First-principles data

* orthorhombic SbF<sub>3</sub> in Ama2: revPBE+D3 calculated bandgap 4.62 eV; vs measured: optical gap = 4.3 eV (UV-vis-NIR absorption edge)
* tetragonal SnF<sub>4</sub> in I4/mmm: r2SCAN+rVV10, corrected for spin-orbit coupling calculated bandgap 4.20 eV
* chalcopyrite CdSnP<sub>2</sub> in I-42d: r2SCAN+D3 calculated bandgap 0.86 eV; vs measured: band gap = 1.17 eV
* orthorhombic BaMgF<sub>4</sub> in Cmc2<sub>1</sub>: PBE+D3 calculated bandgap 7.02 eV; vs measured: optical gap = 9.5 eV (absorption onset from transmission and excitation spectra)
* monoclinic CoP<sub>2</sub> in P2<sub>1</sub>/c, structure from r2SCAN relaxation: B3LYP calculated bandgap 1.21 eV; vs measured: band gap = 0.34 eV (powder, temperature dependence of resistivity)
* defect chalcopyrite HgGa<sub>2</sub>Se<sub>4</sub> in I-4: HSE06, corrected for spin-orbit coupling calculated bandgap 1.71 eV; vs measured: band gap = 1.95 eV (defect chalcopyrite, 298 K)
* Cd2SnO4 in Pbam: BEEF-vdW calculated bandgap 0.49 eV
* clinopyroxene LiCrGe<sub>2</sub>O<sub>6</sub> in P2<sub>1</sub>/c: vdW-DF2 calculated bandgap 1.64 eV
* tetragonal HoVO<sub>4</sub> in I4<sub>1</sub>/amd: B3LYP (remark: 4f levels left out) calculated bandgap 4.78 eV; vs measured: band gap = 3.79 eV (optical absorption)
* YAG (Y<sub>3</sub>Al<sub>5</sub>O<sub>12</sub>): BEEF-vdW calculated bandgap 4.69 eV; vs measured: optical gap = 6.2 eV (garnet, approximate, ultraviolet absorption)
* rhombohedral Tl<sub>2</sub>S in R3: HSE06, corrected for spin-orbit coupling calculated bandgap 1.09 eV; vs measured: band gap = 1.12 eV (anti-CdI2-type superstructure, optical absorption)
* BaHo2ZnO5 in Pnma: PBE0 (remark: 4f levels left out) calculated bandgap 5.44 eV